| Formula | Symmetry | Case | Functional | Volume [Å³ per atom] | experimental value |
|---|---|---|---|---|---|
| Bi2O6W | C2/m, #12 | - | PET-OMat-S (machine-learned potential) | 14.4 | volume = 14.40 Å³/atom (diffraction) |
| K3NbO2SSe | Cmc21, #36 | - | HSE06 hybrid DFT | 29.1 | - |
| Bi2GeO5 | Cmc21, #36 | (001) in-plane biaxial strain of -1.5% | r2SCAN meta-GGA | 14.3 | unstrained Bi2GeO5 (Cmc21): volume = 14.46 Å³/atom (diffraction) |
| BiSe2 | P-1 | at 2 GPa | GFN1-xTB (tight binding) | 23.8 | - |
| FeNiRh2Zr8 | P4212, #90 | (001) in-plane biaxial strain of -0.75% | r2SCAN meta-GGA | 19.1 | - |
| Ge2N4Si | Fd-3m, #227 | - | PET-OMat-S (machine-learned potential) | 9.6 | - |
| Au2CuSn | R3m, #160 | - | HSE12+SOC | 18.9 | - |
| Mn2O7V2 | C2/c, #15 | - | DFT (PBEsol) | 13.4 | Mn2O7V2 (C2/m): volume = 12.85 Å³/atom (diffraction) |
| AuIn5Sc | P4/mmm, #123 | ε_[001] = -2%, uniaxial | PET-OMAD-S (machine-learned potential) | 22.8 | - |
| Co2In2Pd3 | C2/m, #12 | (100) in-plane biaxial strain of +1.5% | DFT (PBEsol) | 15.0 | - |
| BiBrPo | P3m1, #156 | ε_[11-20] = +3%, uniaxial | r2SCAN+D3(BJ) | 36.2 | - |
| S2TeY2 | I4/mmm, #139 | - | PET-OMAD-S (machine-learned potential) | 26.0 | - |